Ti2WMoSi4 in Pmm2, no. 25 by SevenNet-0 (machine-learned potential) => energy of formation -0.54 eV per atom
Al3InPAs3 in Pmm2, no. 25 by PBEsol => energy of formation -0.41 eV per atom
Ti2Ga in P63/mmc, no. 194 by LDA (remark: doubtful: it includes the strain energy of another functional's geometry) => energy of formation -0.47 eV per atom [lab value: formation enthalpy -117 kJ/mol (powder, 298 K, direct synthesis calorimetry)]
K2PtS2 in Immm by LDA => energy of formation -1.07 eV per atom
Sr7Mg in P-6m2, no. 187 by LDA => energy of formation 0.02 eV per atom
Si2Te3S in C2 by SevenNet-l3i5 (machine-learned potential) => energy of formation -0.18 eV per atom
RbAuI3 in C2/m, no. 12 by MS2 (remark: doubtful: it includes the strain energy of another functional's geometry) => energy of formation -0.81 eV per atom
GeSSe in Pc, no. 7 by LDA => energy of formation -0.30 eV per atom
LuYO3 in P2/m, no. 10 by PBEsol => energy of formation -3.61 eV per atom
MgZn5O6 in P31m, no. 157 by PBEsol => energy of formation -1.68 eV per atom
AuInSb in Amm2, no. 38 by MACE-MPA-0 (machine-learned potential) (remark: doubtful: it relaxed to a cell whose proportions differ from the given one's by over 8%) => energy of formation -0.11 eV per atom
Hf3ZrN4 in Imm2 by PBE => energy of formation -1.70 eV per atom
SrPd5 in P6/mmm, no. 191 by PBE => energy of formation -0.37 eV per atom
α-tin monoselenide in Pnma, no. 62, 2D sheet, 1-layer by rev-vdW-DF2 => energy of formation -0.33 eV per atom
RhCo in P-6m2, no. 187 by PBE => energy of formation 0.04 eV per atom
MnCoFe5Ni in P4/mmm, no. 123 by r2SCAN (remark: doubtful: it includes the strain energy of another functional's geometry) => energy of formation -0.03 eV per atom